D011 NiAl3 by DFT (r2SCAN) -> spectral bandwidth of optical hyperbolicity 0.00 eV, chroma C* 4, L* value 81, CIELAB a* 3, yellowness (b*) -3, lowest principal plasma energy 4.67 eV
AlZr4S8 [F-43m] by r²SCAN+rVV10, from the optical spectrum -> plasma frequency ωp of the free electrons 2.40 eV
Be2GeS4 [I-42m] by DD-r²SCANH with spin-orbit coupling -> lowest direct band-to-band transition energy minus band gap in DD-r2SCANH 0.78 eV
Sr3Nb3Mo4S14F3 [P-6], temperature: 300 by Boltzmann equation in PET-MAD, on a structure that the potential relaxed and DFT didn't -> average lattice thermal conductivity at 300 K from the Boltzmann transport equation with a machine-learned potential 2.83 W/m-K, highest principal lattice thermal conductivity at 300 K from the Peierls–Boltzmann equation with a machine-learned force field 4.02 W/m-K, κL along the lowest-κ direction at 300 K (MLIP, BTE) 0.46 W/m-K, κL anisotropy (max/min) at 300 K from the phonon BTE with an ML potential 8.66, Tr(κL)/3 of the isotope-pure crystal at 300 K from the phonon Boltzmann equation with an ML interatomic potential 3.12 W/m-K, mean frequency-normalised phonon linewidth at 300 K from MLIP-based Boltzmann transport 1.53 %
TiW6Re3 [P4/nmm] by DFT (r2SCAN) -> formation enthalpy -0.15 eV per atom
Hf2CoCuSn2 [P-42c] by hybrid DFT (HSE06) -> computed Eg (direct) 0.44 eV
ordered TiGe0.5Si1.5 [C2] by DFT (r2SCAN) -> rigidity modulus 115 GPa, modulus of elasticity 271 GPa
YTcRu (011) surface [Amm2] by DFT (r2SCAN) -> surface energy per unit area 1.86 J/m2
KSrIrWO6 [F-43m] by r²SCAN+U, of the electrons alone, at long wavelengths -> birefringence 0.000, optical index n 2.701
Cu2In9O2N6 [I-4m2] by DFT (r2SCAN) -> V/N 16.1 Å³ per atom
LaCu4P3 (112) surface [P4/nmm] by DFT (r2SCAN) -> surface energy per unit area 0.66 J/m2
hexagonal perovskite Ba5Ta4O15 by hybrid DFT (HSE06) -> computed E_gap 4.55 eV; vs experiment: band gap 4.5 eV (powder, diffuse reflectance)
TaFe2Ru9Ga6 [P-31m] by DFT (r2SCAN) -> highest magnetic moment on any atom 3.11 Bohr magnetons, spontaneous magnetization 0.00 T, absolute spin polarisation at the Fermi level 0.00 %, magnetic energy difference ΔE = E_other − EFM (lowest-energy other order) -40 meV per magnetic atom
LiMgMn2GeAs [P4mm] by DFT (PBEsol) -> formation enthalpy -0.30 eV per atom
Pt6SbS11 [P2/m] by DFT (r2SCAN) -> magnetic moment per atom 0.00 Bohr magnetons per atom
K2CdGeSe4 [I-42m] by r²SCANh -> magnetic moment per atom 0.00 Bohr magnetons per atom